Computed values

Formula, Space group, Case, Method, Remark, Volume per atom [Å^3/atom], experiment
rutile MgF2, P42/mnm, at 9 GPa, PET-OMAD-S (machine-learned potential), -, 10.2, MgF2 (P42/mnm) at ambient pressure: volume = 10.73 Å³/atom (diffraction)
C1 N1 Ti2, "P4/mmm, No. 123", -, PET-OMAD-S (machine-learned potential), -, 9.5, -
w-BN, -, -2.4% biaxial strain in the (10-10) plane, r2SCAN, -, 5.7, unstrained BN (F-43m): volume = 5.91 Å³/atom (diffraction)
CuAu-ordered GaAlN2, P-4m2, +0.8% biaxial strain in the (001) plane, PBEsol, -, 11.0, -
Cd1 Mg1 Te3 Zn1, "P3m1, No. 156", -, LDA, -, 30.5, -
TiNiSb, F-43m, -, LDA, -, 16.3, volume = 16.92 Å³/atom (diffraction)
osarsite (OsAsS), -, -, PET-OMAD-S (machine-learned potential), -, 16.2, -
Se1 Zn1, -, -0.8% biaxial strain in the (001) plane, SevenNet-0 (machine-learned potential), -, 23.5, unstrained Se1 Zn1 (F-43m): volume = 22.76 Å³/atom (diffraction)
Rb, "Im3̄m, No. 229", -0.8% biaxial strain in the (001) plane, LDA, "doubtful: the k-mesh, or the interpolation on it, may be too coarse", 78.5, "unstrained Rb (Im-3m): volume = 88.70 Å³/atom (90 K, diffraction)"
L10 PtZn, P4/mmm, at 7.5 GPa, LDA, -, 13.1, PtZn (P4/mmm) at ambient pressure: volume = 14.40 Å³/atom (diffraction)
NaAlSi, P4/nmm, at 2 GPa, PET-OMAD-S (machine-learned potential), -, 19.6, NaAlSi (P4/nmm) at ambient pressure: volume = 21.03 Å³/atom (diffraction)
antifluorite Mg2Ge, Fm-3m, -, PBEsol, -, 21.4, -
hexagonal NiSb, -, at 20 GPa, PET-OMat-S (machine-learned potential), -, 15.4, NiSb (P63/mmc) at ambient pressure: volume = 17.28 Å³/atom (diffraction)
B1 ScSb, -, -, PBE, -, 25.5, volume = 25.14 Å³/atom (diffraction)
CuAu-ordered Ga₀.₅Al₀.₅As, "P4̄m2, No. 115", -, PBEsol, -, 22.8, -
Ba1 O3 Pb1, "R3m, No. 160", -, PBEsol, -, 15.7, Ba1 O3 Pb1 (C2/m): volume = 15.47 Å³/atom (diffraction)
Rh, Fm-3m, -, rev-vdW-DF2, -, 14.0, volume = 13.75 Å³/atom (diffraction)
CdCl2-type CdBr₂, "R3̄m, No. 166", at 4 GPa, PBE+D3(BJ), -, 25.6, -
Hf2 Ni1, "I4/mcm, No. 140", -, r2SCAN, -, 17.7, volume = 17.95 Å³/atom (diffraction)
ordered Ta₀.₅Nb₀.₅Ir₃, "Fm3̄m, No. 225", -, SCAN, -, 14.3, -
GaAlP2, P-4m2, -, LDA, -, 19.9, -
ordered WGe₀.₅Si₁.₅, "P4mm, No. 99", -, PET-MAD-S 1.6 (machine-learned potential), -, 13.8, -
tetragonal PbTiO₃, -, at 20 GPa, PBE, -, 11.4, "PbTiO3 (P4mm) at ambient pressure: volume = 12.66 Å³/atom (90 K, diffraction)"
In1 N1, -, -, r2SCAN, -, 15.6, volume = 15.39 Å³/atom (diffraction)